C6Br2F4 (P21/c): theory against experiment

Volume: calculated: r²SCAN+rVV10 15.13 Å³/atom | experiment: 15.88 Å³/atom (120 K, diffraction)